First-principles data

The (11-20) surface plane of YAlN<sub>2</sub> [#166] (4.8 Å slab) was studied in PBEsol, where its computed bandgap energy equals 0.33 eV.

Fe<sub>8</sub>Co<sub>4</sub>Ni<sub>3</sub>Pd [#25] was studied in optB88-vdW, where its computed bandgap energy equals 0.00 eV.

Li<sub>7</sub>AgAuN<sub>3</sub> [#160] was studied in PBE+D3, where its computed bandgap energy equals 0.39 eV.

MoP4 [C2/c] was studied in LDA, where its computed bandgap energy equals 0.00 eV.

As measured, WSi2 (hexagonal, P6222) has a band gap of 0.4 eV (film, from temperature dependence of resistivity, resistivity versus temperature). The (0001) surface plane of hexagonal WSi<sub>2</sub> (6.6 Å slab) was studied in HSE06, where its computed bandgap energy equals 0.00 eV.

When KLuS2 (R-3m) is measured, the optical gap is 4.03 eV (at room temperature, by photoluminescence excitation, on Eu-doped single-crystalline platelets). Within PBE, the (11-20) surface plane of KLuS<sub>2</sub> [#166] (6.0 Å slab) is found to have a computed bandgap energy of 1.91 eV.

The (001) surface of γ-TiCu [P4/nmm] (5.8 Å film) was studied in LDA, where its computed bandgap energy equals 0.00 eV.

Within HSE06@PBE, InGaAlSbAs<sub>2</sub> [#5] is found to have a computed bandgap energy of 0.86 eV.

The (100) surface plane of KLaTi<sub>2</sub>O<sub>6</sub> [#121] (10.9 Å slab) was studied in PBEsol, where its computed bandgap energy equals 2.42 eV.

The (11-20) surface of BaYbPBr [R3m] (8.9 Å film) was studied in HSEsol (remark: 4f levels left out), where its computed bandgap energy equals 1.83 eV.

As measured, bulk As2Se3 (amorphous) has an optical gap of 1.76 eV (Tauc plot). Within revPBE+D3(BJ), a sheet of As<sub>2</sub>Se<sub>3</sub> [#12] (1 layer thick) is found to have a computed bandgap energy of 0.79 eV.

3R-TaS<sub>2</sub> was studied in SCAN, where its computed bandgap energy equals 0.00 eV.